Simulation summary

S incorporated on the P sublattice (S_P) in tetragonal BaV2P2 (I4/mmm, No. 139) (1 out of 10) was studied in GGA-PBEsol, where its substitution energy E_sub equals -0.85 eV.
Within HSE06 hybrid DFT, a (001)-oriented monoclinic Hf2RuAu6 surface (C2/m, No. 12) (film thickness 6.2 Å) (remark: doubtful: it includes the strain energy of another functional's geometry) is found to have a specific surface energy of 1.58 J/m2.
Al substituting for Cd in AgCdInSe3 (Cm) (1 in 6) was studied in HSE06 hybrid DFT, where its calculated width of the largest electronic gap close to E_F equals 0.683 eV and its calculated HOMO-LUMO gap equals 0.000 eV.
Within GGA-PBEsol, Mo incorporated on the La sublattice (Mo_La) in orthorhombic LaTaO4 (1 out of 4) is found to have a cell parameter a of 3.838 Å, a lattice parameter b of 14.97 Å, a lattice parameter c of 5.475 Å, a mean distance between the dopant and its 9 nearest neighbours of 2.573 Å and a volume change per atom of -2.886 %.
a (110)-oriented monoclinic Fe5Pt4Pd surface (P2/m, No. 10) (film thickness 4.6 Å) was studied in HSE06 hybrid DFT, where its density of electronic states g(E) within roughly 0.2 eV on either side of the Fermi level equals 0.317 states/eV per atom, its spin polarization near E_F equals -26.38 % and its max. atomic spin moment m_s equals 3.502 Bohr magnetons.
Within GGA-PBEsol, Na substituting for Pb (site 1 of 2) in Pb3O4 (Pbam) (1 in 12) is found to have a substitution energy E_sub of 2.18 eV.
Within SG4, a (010)-oriented monoclinic Li2TeS3 surface (P21/c, No. 14) (film thickness 11.3 Å) is found to have a calculated band gap E_g of 0.00 eV. Experimentally, bulk Li2TeS3 (P21/c) has a band gap of 1.95 eV (powder, diffuse reflectance).
Within optB88-vdW, a (100)-oriented tetragonal BaYBi surface (I4/mmm, No. 139) (film thickness 9.8 Å) is found to have a specific surface energy of 0.85 J/m2.
Within HSE06 hybrid DFT, Mg substituting for Ca in CaRuZn (C2/m) (1 in 12) is found to have a density of electronic states g(E) within roughly 0.4 eV on either side of the Fermi level of 0.427 states/eV per atom.
kesterite-type Cu2ZnGeS4 was studied in HSE06 hybrid DFT, where its calculated width of the largest electronic gap close to E_F equals 1.910 eV and its calculated HOMO-LUMO gap equals 1.910 eV. When it is measured, the band gap is 2.11 eV (10 K, optical transmission).
Within GGA-PBEsol, a (110)-oriented tetragonal Ti5Pt4Pd surface (P4/mmm, No. 123) (film thickness 7.9 Å) is found to have a specific surface energy of 2.32 J/m2.
a (010)-oriented monoclinic SrRuSi2 surface (P21/m, No. 11) (film thickness 8.1 Å) was studied in r2SCAN meta-GGA, where its density of electronic states g(E) within roughly 0.2 eV on either side of the Fermi level equals 0.581 states/eV per atom.